Calculated properties

Crystal & Space group & Case & Method & Volume [Å³ per atom] & experiment \\
\hline
zinc-blende MgSe & F-43m & -1.5% biaxial strain in the (001) plane & LDA & 25.2 & - \\
intermetallic TiRhCo₂ & P4/mmm & - & r²SCAN & 12.1 & - \\
Cd₂ZnSe₃ (cadmium zinc selenide) & Cmc2₁ & - & Stillinger-Weber (force field) & 25.9 & - \\
intermetallic Mg₂ScPd₂ & C2/m & uniaxially strained by +0.8% along [001] & GGA-PBEsol & 17.3 & - \\
intermetallic Ti₂Ru₃Al & P4/mmm & - & HSE12s+SOC & 13.8 & - \\
MgSiP2 & Cm & - & LDA & 20.4 & MgSiP2 (I-42d): volume = 20.65 Å³/atom (diffraction) \\
intermetallic ZrTa₃Cr₈ & P-4m2 & - & r²SCAN & 14.0 & - \\
TiSi2C3 & P63mc & +2% uniaxial strain along [0001] & r²SCAN & 11.4 & - \\
ScTiB₄ (scandium titanium boride) & P6/mmm & 1/1 SL & TM & 9.1 & - \\
Mg₃Pt₃Ge (magnesium platinum germanide) & R-3m & - & GGA-PBEsol & 17.0 & - \\
Cd₂Zn₃Te₅ (cadmium zinc telluride) & I-4m2 & - & r²SCAN & 31.1 & - \\
intermetallic MnNiCu₂ & I4/mmm & - & r²SCAN & 11.8 & - \\